gallium zinc indium oxide GaZnInO₄ in R3m, No. 160, N_O defect (next to 1 Ga and 3 In), 1 of 16 replaced by LDA -> theoretical largest energy gap near the Fermi level 0.999 eV, theoretical HOMO-LUMO gap 0.000 eV [lab value: undoped GaZnInO4 (R-3m): band gap = 3.5 eV (single crystal)]
monoclinic HfO2 in P21/c, P substituting for O (3-fold site), 1 in 16 by HSE06@PBE -> theoretical largest energy gap near the Fermi level 1.922 eV, theoretical HOMO-LUMO gap 1.782 eV, total spin magnetic moment of the cell 1 Bohr magnetons, highest spin moment of any atom 0.261 Bohr magnetons [lab value: undoped HfO2 (monoclinic, P21/c): band gap = 5.7 eV]
ordered ScIn₀.₅Ga₀.₅O₃ in R3, No. 146 by PBE0 -> theoretical largest energy gap near the Fermi level 5.734 eV, theoretical HOMO-LUMO gap 5.734 eV
Cd₃Se₂Te in P6₃mc, No. 186, Zn_Cd defect (next to 4 Se), 1 of 18 replaced by HSE06@PBE -> theoretical largest energy gap near the Fermi level 0.808 eV, theoretical HOMO-LUMO gap 0.808 eV
cesium zinc tin sulfide Cs₆ZnSnS₆ in Cm, No. 8, P_S defect (site 2 of 4), 1 of 12 replaced by HSE06@PBE -> theoretical largest energy gap near the Fermi level 1.614 eV, theoretical HOMO-LUMO gap 1.040 eV, total spin magnetic moment of the cell 1 Bohr magnetons, highest spin moment of any atom 0.244 Bohr magnetons
germanium nitride in I4̄3d, No. 220, O_N defect, 1 of 16 replaced by PBE+D3(BJ) -> theoretical largest energy gap near the Fermi level 1.120 eV, theoretical HOMO-LUMO gap 0.000 eV
cadmium aluminum gallium sulfide CdAlGaS₄ in P2, No. 3 by HSE06@PBE -> theoretical largest energy gap near the Fermi level 3.381 eV, theoretical HOMO-LUMO gap 3.381 eV
sodium zinc sulfide Na₂Zn₂S₃ in P2₁/c, No. 14, Mg_Na defect, 1 of 8 replaced by PBEsol -> theoretical largest energy gap near the Fermi level 1.884 eV, theoretical HOMO-LUMO gap 0.000 eV [lab value: undoped Na2Zn2S3 (C2/c): band gap = 3.6 eV (powder, diffuse reflectance)]
Al2AsSb in P-4m2, Sn substituting for Sb, 12.5% Sn by PBE -> theoretical largest energy gap near the Fermi level 0.469 eV, theoretical HOMO-LUMO gap 0.000 eV
LiMgAs in F-43m by SCAN -> theoretical largest energy gap near the Fermi level 1.750 eV, theoretical HOMO-LUMO gap 1.750 eV
GeBiSbTe4 in R3m, neutral Te-on-Bi antisite, 28-atom cell by vdW-DF2 -> theoretical largest energy gap near the Fermi level 0.248 eV, theoretical HOMO-LUMO gap 0.000 eV [lab value: undoped GeBiSbTe4 (trigonal, R-3m): band gap = 0.2 eV]
gallium aluminum phosphide Ga₂AlP₃ in P3m1, No. 156 by HSE06 -> theoretical largest energy gap near the Fermi level 2.274 eV, theoretical HOMO-LUMO gap 2.274 eV
Zn₃S₂Se in Cm, No. 8 by vdW-DF-C09 -> theoretical largest energy gap near the Fermi level 1.868 eV, theoretical HOMO-LUMO gap 1.868 eV
tin zinc telluride SnZnTe₂ in R3m, No. 160 by r2SCAN+D3(BJ) -> theoretical largest energy gap near the Fermi level 0.454 eV, theoretical HOMO-LUMO gap 0.454 eV
ordered LiTa₀.₅Nb₀.₅O₃ in R3, No. 146 by HSEsol -> theoretical largest energy gap near the Fermi level 5.007 eV, theoretical HOMO-LUMO gap 5.007 eV
ordered Al₀.₂₅Ga₀.₇₅P in P4̄3m, No. 215 by PBE0@PBE -> theoretical largest energy gap near the Fermi level 2.885 eV, theoretical HOMO-LUMO gap 2.885 eV
ordered Cd₀.₅Zn₀.₅S₀.₅Se₀.₅ in P3m1, No. 156, neutral S_Se defect, +1% biaxial strain in the (0001) plane of the ordered structure, 36-atom supercell by PBE+D3 -> theoretical largest energy gap near the Fermi level 1.069 eV, theoretical HOMO-LUMO gap 1.069 eV [lab value: Cd0.5Zn0.5S0.5Se0.5 (wurtzite, P63mc): band gap = 2.43 eV (film, 300 K, optical transmission)]
BiSbAs2O10 in P-1, neutral O vacancy (site 2 of 5), 28-atom cell by PBE0@PBE (remark: doubtful) -> theoretical largest energy gap near the Fermi level 2.274 eV
wurtzite magnesium telluride by PBE0 -> theoretical largest energy gap near the Fermi level 4.030 eV, theoretical HOMO-LUMO gap 4.030 eV [lab value: band gap = 3.49 eV (β, wurtzite, direct)]
ordered ZnS₀.₂Se₀.₈ in Cm, No. 8, neutral Va_Se defect (site 1 of 4), supercell size: 30 atoms by HSE06@PBE -> theoretical largest energy gap near the Fermi level 2.001 eV, theoretical HOMO-LUMO gap 2.001 eV [lab value: ZnS0.2Se0.8 (P63mc): band gap = 2.84 eV (nanostructure, UV-vis absorption edge)]
strontium hydride in Fm3̄m, No. 225, neutral Va_H defect, supercell size: 24 atoms by PW91 (remark: doubtful: the moment doesn't fit the electron count, so bands are partly filled on this k-mesh) -> theoretical largest energy gap near the Fermi level 1.383 eV, theoretical HOMO-LUMO gap 0.000 eV
GeSi₂N₄ in Cc, No. 9, neutral Va_N defect (site 3 of 4), supercell size: 28 atoms by LDA (remark: doubtful: the moment doesn't fit the electron count, so bands are partly filled on this k-mesh) -> theoretical largest energy gap near the Fermi level 1.292 eV, theoretical HOMO-LUMO gap 0.000 eV
magnesium bismuth vanadium oxide Mg₂BiVO₆ in Pnma, No. 62, neutral Bi_V defect, supercell size: 40 atoms by HSE06 -> theoretical largest energy gap near the Fermi level 2.616 eV, theoretical HOMO-LUMO gap 2.616 eV
HfZrTiGeO₈ in I4̄, No. 82, neutral Oᵢ defect, supercell size: 24 atoms by PBEsol -> theoretical largest energy gap near the Fermi level 3.097 eV, theoretical HOMO-LUMO gap 3.097 eV
ZrSnGeSi3N8 in R3m, neutral Ge-on-Si antisite, 28-atom cell by LDA -> theoretical largest energy gap near the Fermi level 0.985 eV, theoretical HOMO-LUMO gap 0.985 eV
Na2TaNbO6 in R3, neutral Ta interstitial, 40-atom cell by r2SCAN -> theoretical largest energy gap near the Fermi level 2.733 eV, theoretical HOMO-LUMO gap 0.990 eV
SnOS in P2₁3, No. 198, neutral Va_S defect, supercell size: 24 atoms by HSE06@PBE -> theoretical largest energy gap near the Fermi level 0.442 eV, theoretical HOMO-LUMO gap 0.297 eV
Mg5Cd2O7 in C2/m by HSE06@PBE -> theoretical largest energy gap near the Fermi level 3.097 eV, theoretical HOMO-LUMO gap 3.097 eV
ordered Hf₀.₅Zr₀.₅O₂ in P4̄m2, No. 115, neutral Va_Hf defect, supercell size: 24 atoms by LDA -> theoretical largest energy gap near the Fermi level 3.151 eV, theoretical HOMO-LUMO gap 0.000 eV
W2S3Se in P3m1 by HSE06 -> theoretical largest energy gap near the Fermi level 1.537 eV, theoretical HOMO-LUMO gap 1.537 eV
Pb₂SnBr₂I₄ in P3m1, No. 156, neutral I_Br defect (next to 3 Sn), supercell size: 36 atoms by PBE+D3(BJ) -> theoretical largest energy gap near the Fermi level 2.016 eV, theoretical HOMO-LUMO gap 2.016 eV
hexagonal lanthanum oxide, neutral Va_O defect (6-fold site), supercell size: 30 atoms by r2SCAN0 -> theoretical largest energy gap near the Fermi level 3.985 eV, theoretical HOMO-LUMO gap 1.995 eV [lab value: undoped La2O3 (P-3m1): band gap = 5.5 eV]